Calculated properties

| Compound | Symmetry | System | Functional | Result | measured |
|---|---|---|---|---|---|
| TiVCo2Si2 | Pmn21 | neutral Si-on-Co antisite (site 2 of 2), 24-atom cell, from the pure elements | r2SCAN meta-GGA | formation energy E_f 0.62 eV | - |
| Cr₂F₅ | C2/c, #15 | - | HSEsol | computed widest DOS gap near the Fermi level EF 2.484 eV; computed electronic gap between occupied and empty levels 2.484 eV; highest spin magnetic moment among all atomic sites 3.068 Bohr magnetons | ordered moment = 3.59 μB (for Cr, 2 K, neutron powder diffraction) |
| NiPtGe₂ | Pmc2₁, #26 | - | DFT (PBE) | cell parameter a 3.606 Å; cell length b 6.067 Å; c 5.583 Å; calculated density 10.85 g/cm3; avg. NN distance rNN 2.424 Å; minimum interatomic distance 2.409 Å | - |
| YIn3As2Br6 | Fmmm | - | DFT (PBEsol) | calculated density 4.961 g/cm3; avg. NN distance rNN 2.719 Å; cell parameter a 11.03 Å; cell length b 11.34 Å; c 11.38 Å; mean interatomic distance between yttrium and its 6 nearest neighbouring atoms 2.823 Å | - |